Compound & Space group & lab value & Theory & Mean atomic volume [A^3/atom] \\
\hline
Rh$_{4}$ThB$_{4}$ & P4$_{2}$/nmc, No. 137 & - & DFT (r2SCAN) & 12.1 \\
NiHgCs$_{2}$Br$_{6}$ & P$\bar{6}$m2, No. 187 & - & DFT (r2SCAN) & 33.8 \\
Y5U2O12 & P1 & - & r²SCAN+U & 14.3 \\
BeMg$_{2}$P$_{2}$ & P$\bar{4}$m2, No. 115 & - & LAK & 18.3 \\
Li7Ge3OsO12 & C2 & - & DFT (r2SCAN) & 8.9 \\
La3In4Ge & I4/mcm & - & DFT-PBE & 28.8 \\
LiCuMnSe2 & P21/m & - & DFT (r2SCAN) & 19.0 \\
SnRbAs & P6$_{3}$mc, No. 186 & - & DFT-PBE & 34.8 \\
wurtzite MgSe & P63mc & - & DFT (r2SCAN) & 26.3 \\
Sc$_{2}$O$_{6}$S & P$\bar{4}$, No. 81 & - & PBE0 & 11.5 \\
W$_{4}$K$_{3}$O$_{13}$ & I4/mmm, No. 139 & - & r²SCAN+U & 12.8 \\
phosphorus trichloride & P$\bar{1}$, No. 2 & - & r²SCAN+D4 & 28.2 \\
OsEu$_{2}$H$_{6}$ & P6$_{3}$mc, No. 186 & - & DFT (r2SCAN) & 11.3 \\
magnesium fluoride & P4$_{2}$/m, No. 84 & MgF2 (P42/mnm): volume = 10.88 Å³/atom (diffraction) & DFT-PBE & 17.5 \\
Sn$_{2}$Pd$_{3}$P$_{2}$ & R$\bar{3}$m, No. 166 & - & r²SCAN+rVV10 & 18.2 \\
CsTlSn2Te6 & P1 & - & DFT (r2SCAN) & 44.6 \\
AlFeBa$_{2}$O$_{6}$ & P6$_{3}$mc, No. 186 & - & r²SCAN+U & 12.6 \\
Co$_{9}$O$_{10}$ & P$\bar{1}$, No. 2 & - & r²SCAN+U & 9.7 \\
calcium hexafluoroplumbate & P4$_{2}$/m, No. 84 & - & r²SCAN+rVV10 & 12.8 \\
Sr2NiRhO6 & P21/c & - & DFT (r2SCAN) & 11.9 \\
orthorhombic lanthanum gallate & Pnma, No. 62 & volume = 11.74 Å³/atom (diffraction) & DFT-PBE & 12.2 \\
SmZn4 & I4/mmm & - & DFT-PBE & 18.8 \\
rock-salt ScP & Fm-3m & volume = 18.74 Å³/atom (diffraction) & DFT-PBE & 18.7 \\
Al$_{2}$TlPS$_{6}$ & I4/mcm, No. 140 & - & r²SCAN+rVV10 & 26.9 \\